Benchmark for cobalt blue (CoAl2O4)

Static dielectric constant
- experiment: 9.34 (polycrystal, microwave dielectric measurement)
- calculated, r²SCAN+U+rVV10, with HSE06's ε∞: 8.6
- calculated, PBEsol+U: 9.29
- calculated, r²SCAN+U, with HSE06's ε∞: 8.7

Lattice constant a
- experiment: 8.107 Å (spinel)
- experiment: 8.117 Å (cubic)
- calculated, DFT (PBE): 8.166 Å
- calculated, DFT (PBEsol): 8.084 Å
- calculated, DFT (LDA): 8.01 Å
- calculated, DFT (r2SCAN): 8.089 Å
- calculated, PBE+U: 8.179 Å

Formation energy
- experiment: -1947 kJ/mol, or -2.8829 eV/atom (formation enthalpy, 298 K)
- experiment: -1948.9 kJ/mol, or -2.8856 eV/atom (formation enthalpy, 298 K)
- experiment: -1946.8 kJ/mol, or -2.8825 eV/atom (formation enthalpy, cubic, 298 K)
- calculated, PBE+U: -2.873 eV/atom
- calculated, DFT (PBEsol): -2.445 eV/atom
- calculated, r²SCANh: -2.837 eV/atom
- calculated, r²SCAN+U: -2.833 eV/atom
- calculated, hybrid DFT (HSE06): -2.739 eV/atom
- calculated, r²SCAN+U+rVV10: -2.823 eV/atom
- calculated, r²SCAN+rVV10: -2.781 eV/atom
- calculated, DFT (PBE): -2.381 eV/atom
- calculated, DFT (r2SCAN): -2.719 eV/atom